Simulation summary

Within r2SCAN, Br2CuO2Sr2 (space group I4/mmm, No. 139) (remark: in its own antiferromagnetic order) is found to have a magnetic moment per atom of 0.0 μB/atom.

GeMg2Se4 (space group Pnma, No. 62) (r2SCAN-optimized structure) was studied in HSE06 with spin-orbit coupling, where its calculated bandgap equals 2.3 eV. Experiment gives it a band gap of 2.02 eV (orthorhombic, single crystal).

Within PBE+D3, O4VYb (space group I41/amd, No. 141) is found to have a ΔE_f of -2.7 eV/atom.

HoPt3 (space group Pm-3m, No. 221) was studied in HSE06, corrected for spin-orbit coupling, where its ΔE_f equals -1.1 eV/atom.

B6Sr (space group Pm-3m, No. 221) was studied in HSE06, where its ΔE_f equals -0.5 eV/atom. Experiment gives B6Sr (Pm-3m) a formation enthalpy of -50.4 kcal/mol (298 K).

C15 Co2Nb was studied in r²SCAN+rVV10, where its unit-cell edge length a equals 6.758 Å. Experimentally, it has a = 6.74 Å (Cu2Mg type (C15)).

K2NiF4-type Ba2S4Zr was studied in r²SCAN+D3, where its atomic volume equals 28 Å^3/atom.

Within AM05, 1T-NiTe2 (space group P-3m1) is found to have a ΔE_f of -0.2 eV/atom. Experimentally, it has a formation enthalpy of -21 kcal/mol (298 K).

Bi2MnTe4 (space group R-3m, No. 166) was studied in r²SCAN+rVV10, where its binding energy per atom relative to free atoms equals 2.99 eV/atom.

fcc Ca (space group Fm-3m, No. 225) was studied in rev-vdW-DF2, where its magnetic moment per atom equals 0.0 μB/atom.

hP12-WB2 (space group P63/mmc) was studied in BLYP, where its ΔE_f equals -0.2 eV/atom.

Within G₀W₀@HSE06, Cs2MgSe8Sn3 (space group P212121, No. 19) (structure relaxed with r2SCAN+rVV10) is found to have a calculated minimum vertical gap between the valence and conduction bands of 2.87 eV. As measured, it has a band gap of 1.92 eV (orthorhombic).

RhGe (space group Pnma) was studied in BEEF-vdW, where its atomic volume equals 16 Å^3/atom. When RhGe (Pnma) is measured, the volume is 15.01 Å³/atom (diffraction).

Within BLYP, B19 PtTi is found to have a ΔE_f of -1.0 eV/atom.

Within optB88-vdW, Ga4Mn (space group Im-3m, No. 229) is found to have a longitudinal acoustic velocity (v_L) of 5.15 km/s, a transverse sound velocity of 3.11 km/s and a Θ_D of 393 K. Experimentally, Ga4Mn (Im-3m) has a Debye temperature of 389 K (cubic PtHg4 type, calorimetric, relaxation calorimetry).

Within revPBE, Cu3LiS4Ti (space group P-43m, No. 215) is found to have a ΔE_f of -0.8 eV/atom.

fluorite-type AuGa2 was studied in RPBE, where its ΔE_f equals -0.2 eV/atom.

Al2MgO4 spinel was studied in optB86b-vdW, where its longitudinal acoustic velocity (v_L) equals 9.55 km/s, its transverse sound velocity equals 5.31 km/s and its Θ_D equals 815 K. In the lab, it shows a longitudinal speed of sound of 9.95 km/s (spinel), a transverse speed of sound of 5540 m/s (spinel, polycrystal) and a Debye temperature of 850 K (spinel, single crystal).

Within LDA, ErVO4 (space group I41/amd) is found to have a c33 of 358 GPa, a c44 of 49.5 GPa and a c66 of 19.4 GPa. When ErVO4 (I41/amd) is measured, the C33 is 313 GPa (Brillouin scattering), the C44 is 50.1 GPa (Brillouin scattering) and the C66 is 17.7 GPa (Brillouin scattering).

Within HSE06+D3, B5BaKO9 (space group P21/c, No. 14) is found to have a calculated minimum vertical gap between the valence and conduction bands of 6.94 eV.

Within PBEsol, tetragonal Al3Zr is found to have an atomic volume of 17 Å^3/atom. Experiment gives it a volume of 17.26 Å³/atom (diffraction).

Within LAK, rock-salt AgF (space group Fm-3m) is found to have a ΔE_f of -1.5 eV/atom. When it is measured, the formation enthalpy is -204.6 kJ/mol, or -1.06 eV/atom (298 K).

B1 BrK was studied in BLYP, where its bulk modulus K equals 12 GPa. In the lab, BrK (Fm-3m) shows a bulk modulus of 14.8 GPa (rocksalt, 293 K).

Within optB86b-vdW, Au2Er (space group I4/mmm, No. 139) is found to have an atomic volume of 20 Å^3/atom. In the lab, Au2Er (I4/mmm) shows a volume of 19.94 Å³/atom (diffraction).